DFT results

Within HSE06+D3, Ga₅InTe₃Se₃ in Cm is found to have an a of 17.39 angstrom, a lattice constant b of 3.965 angstrom, a c of 10.42 angstrom, a theoretical density of 5.178 g/cc, an average distance from each atom to its closest neighbor of 2.519 angstrom and a lattice angle β of the conventional cell of 104.7 °.

W₃Ta₂ in P4/mmm was studied in r²SCAN, where its a equals 3.212 angstrom and its c equals 16.08 angstrom.

The Sb_{As} defect (next to 2 Ga and 2 In) in AlGaIn₂As₄ in P4̄m2 (1 out of 16) was studied in r²SCAN, where its a equals 4.179 angstrom, its c equals 11.85 angstrom, its average distance from the impurity site to the 4 nearest atoms equals 2.686 angstrom and its per-atom volume change ΔV/V_0 equals 1.449 %.

The In_{Se} defect (site 1 of 2) in SeS₂ (selenium disulphide) in P1 (1 out of 12) was studied in rVV10, where its a equals 4.412 angstrom, its lattice constant b equals 6.338 angstrom, its c equals 6.123 angstrom, its average distance from the impurity site to the 2 nearest atoms equals 2.761 angstrom and its per-atom volume change ΔV/V_0 equals -1.799 %.

L12 Cu₃Ag was studied in r²SCAN, where its a equals 3.731 angstrom, its theoretical density equals 9.546 g/cc, its average distance from each atom to its closest neighbor equals 2.638 angstrom and its minimum interatomic distance equals 2.638 angstrom.

Within PBEsol, the Ni_{Fe} defect in Ga₃FeSr₂ in P6₃/mmc (1 out of 6) (remark: not the ground state) is found to have an a of 5.858 angstrom, a c of 8.462 angstrom, an average distance from the impurity site to the 6 nearest atoms of 2.613 angstrom and a per-atom volume change ΔV/V_0 of -0.547 %.

FeCo9 in P-6m2 was studied in r²SCAN, where its a equals 2.475 angstrom and its c equals 20.39 angstrom.

Within r2SCAN+rVV10, W3MoS4Se2Te2 in P3m1 is found to have an a of 3.286 angstrom and a c of 26.18 angstrom.

Within r²SCAN, Sr4MoO6 in R-3c is found to have an a of 9.825 angstrom and a c of 11.92 angstrom.

Within r²SCAN, the Zr_{Nb} defect (site 2 of 2) in Mo₂Nb₂Ta₃P₇ in P3m1 (1 out of 6) is found to have an a of 3.305 angstrom, a c of 23.03 angstrom, an average distance from the impurity site to the 6 nearest atoms of 2.600 angstrom and a per-atom volume change ΔV/V_0 of 0.772 %.

Within r²SCAN, AuLaAsH in P3m1 is found to have an a of 4.367 angstrom, a c of 4.553 angstrom, a theoretical density of 9.092 g/cc, an average distance from each atom to its closest neighbor of 2.172 angstrom and an average bond length from As to its 3 closest atoms of 2.611 angstrom.

Within r²SCAN, AgAu₄Ba₂Si₃ in C222 is found to have an a of 6.521 angstrom, a lattice constant b of 6.523 angstrom and a c of 10.33 angstrom.

HoOH in F4̄3m was studied in PBEsol, where its a equals 5.213 angstrom. Experiment gives HoOH (F-43m) a = 5.276 Å (powder diffraction).

The Bi_{Ge} defect (site 1 of 2) in Y₈Ge₅Te in I4̄ (1 out of 10) was studied in r²SCAN, where its a equals 8.997 angstrom, its c equals 8.849 angstrom, its average distance from the impurity site to the 8 nearest atoms equals 3.181 angstrom and its per-atom volume change ΔV/V_0 equals 1.627 %.

Within r²SCAN, Cr₂SrBa₂O₈ in R3m is found to have an a of 5.680 angstrom and a c of 20.96 angstrom.

Within PBEsol, Al₇Cu₄Co₃ in P4/mmm is found to have an a of 2.903 angstrom and a c of 20.22 angstrom.

Within r²SCAN, the Se_{As} defect (site 7 of 7) in AlGa₅InAs₇ in Cm (1 out of 21) is found to have an a of 13.48 angstrom, a lattice constant b of 4.068 angstrom, a c of 12.20 angstrom, an average distance from the impurity site to the 4 nearest atoms of 2.578 angstrom and a per-atom volume change ΔV/V_0 of 1.106 %.

Within r²SCAN, Cl substituting for S in RhSbS in P213 (12.5% Cl) is found to have an a of 6.094 angstrom, an average distance from the impurity site to the 4 nearest atoms of 2.585 angstrom and a per-atom volume change ΔV/V_0 of 1.370 %.

Within r²SCAN, Mg4NiB15 in Cm (close pair) is found to have an a of 11.25 angstrom, a lattice constant b of 8.869 angstrom, a c of 9.318 angstrom and a d_min(Ni–Ni) of 1.988 angstrom.

Hg₅SeTe₄ in Cm was studied in r²SCAN, where its a equals 7.962 angstrom, its lattice constant b equals 4.598 angstrom, its c equals 18.93 angstrom, its theoretical density equals 7.709 g/cc, its average distance from each atom to its closest neighbor equals 2.794 angstrom and its lattice angle β of the conventional cell equals 98.12 °.

The Sc_{Nb} defect (3-fold site) in GaNb₃C₂ in P6₃/mmc (1 out of 24) was studied in r²SCAN, where its a equals 3.139 angstrom, its c equals 18.88 angstrom, its average distance from the impurity site to the 3 nearest atoms equals 2.232 angstrom and its per-atom volume change ΔV/V_0 equals 0.625 %.

Within PBEsol, CoCu6Al in R-3m is found to have an a of 4.021 angstrom and a c of 19.80 angstrom.

The Zn_{In} defect (site 2 of 5) in Al₂In₅P₇ in P1 (1 out of 10) was studied in r²SCAN, where its a equals 4.028 angstrom, its lattice constant b equals 7.036 angstrom, its c equals 12.27 angstrom, its average distance from the impurity site to the 4 nearest atoms equals 2.383 angstrom and its per-atom volume change ΔV/V_0 equals -1.832 %.

Within PBEsol, Sn₃In in I4/mmm is found to have an a of 4.823 angstrom, a c of 9.058 angstrom, a theoretical density of 7.423 g/cc, an average distance from each atom to its closest neighbor of 3.308 angstrom and a minimum interatomic distance of 3.308 angstrom.

The P_{C} defect (next to 5 Hf and 1 Zr) in ZrHf₃C₂N₂ in P4mm (1 out of 8) was studied in PBEsol, where its a equals 3.256 angstrom, its c equals 9.225 angstrom, its average distance from the impurity site to the 6 nearest atoms equals 2.417 angstrom and its per-atom volume change ΔV/V_0 equals 2.677 %.

The Si_{Al} defect (site 1 of 3) in Al₃Ag₅ in R3m (1 out of 12) was studied in r²SCAN, where its a equals 2.920 angstrom, its c equals 54.00 angstrom, its average distance from the impurity site to the 12 nearest atoms equals 2.831 angstrom and its per-atom volume change ΔV/V_0 equals -0.438 %.

The Ir_{Ga} defect in SC16 gallium(III) arsenide in Pa3̄ (1 out of 16) was studied in r²SCAN, where its a equals 6.933 angstrom, its average distance from the impurity site to the 4 nearest atoms equals 2.424 angstrom and its per-atom volume change ΔV/V_0 equals -1.347 %.

AuFrI₂Cl in I4/mmm was studied in HSE06, where its a equals 8.388 angstrom, its c equals 11.81 angstrom, its theoretical density equals 5.669 g/cc, its average distance from each atom to its closest neighbor equals 2.856 angstrom and its minimum interatomic distance equals 2.297 angstrom.

Within r²SCAN, the Ir_{Pt} defect (next to 3 Hf, 1 In and 8 Pt) in InPt₄Hf in P2₁/m (1 out of 16) is found to have an a of 3.999 angstrom, a lattice constant b of 5.584 angstrom, a c of 9.643 angstrom, an average distance from the impurity site to the 12 nearest atoms of 2.814 angstrom and a per-atom volume change ΔV/V_0 of -0.250 %.

CrN (chromium mononitride) in I4/mmm was studied in r²SCAN, where its a equals 2.939 angstrom and its c equals 4.133 angstrom.

Within r²SCAN, Ra₂Si in Fm3̄m is found to have an a of 8.215 angstrom, a theoretical density of 5.753 g/cc, an average distance from each atom to its closest neighbor of 3.557 angstrom and a minimum interatomic distance of 3.557 angstrom.

A 2D form of WNb₃Se₈ was studied in r²SCAN, where its a equals 3.440 angstrom, its lattice constant b equals 11.94 angstrom and its vertical height h between the lowest and highest atoms equals 3.356 angstrom.